1. calcite-type VBO3 (R-3c): r2SCANh a 4.612 angstrom, unit cell dimension c 14.503 angstrom; vs measured: a = 4.573, c = 14.32 Å (diffraction)
2. cubic potassium zinc trifluoride: DFT-LDA single-crystal elastic constant C33 164 GPa, single-crystal elastic constant C44 35.2 GPa, single-crystal elastic constant C66 35.2 GPa; vs measured: C44 = 38.1 GPa
3. α-SrSiO3 (C2/c): HSE06+D3 calculated band gap Eg 6.5 eV
4. alpha-caesium chloride (Pm-3m, #221): r2SCAN+rVV10 highest Γ-point phonon frequency including LO-TO splitting 166 cm-1, wavenumber of the LO mode at the zone centre 166 cm-1; vs measured: zone-centre LO phonon = 165 cm⁻¹ (CsCl type, infrared reflectivity oscillator fit)
5. Nd10OSe14 (I41/acd): PBE0 E_f -2.3 eV/atom
6. NaBa4Sb3O12 (Im-3m, #229): GGA-PBEsol (remark: of the electrons alone, at long wavelengths) refractive index n 2.10, n_max − n_min 0.000
7. 1T-PtS2 (P-3m1): r2SCAN+D4 highest Γ-point phonon frequency including LO-TO splitting 344 cm-1
8. yttrium gallium garnet (YGG): vdW-DF3-opt2 V/N 12 Å³/atom; vs measured: volume = 11.55 Å³/atom (diffraction)
9. La5Si3 (I4/mcm): r2SCAN0 E_f -0.8 eV/atom
10. CaPtO3 (Cmcm): r²SCAN energy required to separate the solid into free neutral atoms 5.05 eV/atom
11. orthorhombic perovskite scandium orthoaluminate: r2SCANh isotropic shear modulus 135 GPa, Young's modulus of a randomly oriented polycrystal 341 GPa, orientation-averaged Poisson's ratio 0.258, single-crystal elastic constant C11 473 GPa, single-crystal elastic constant C12 163 GPa, single-crystal elastic constant C13 143 GPa; vs measured: shear modulus = 140 GPa (perovskite, isotropic aggregate)
12. GaP (gallium monophosphide): vdW-DF2 V/N 22 Å³/atom; vs measured: volume = 20.24 Å³/atom (diffraction)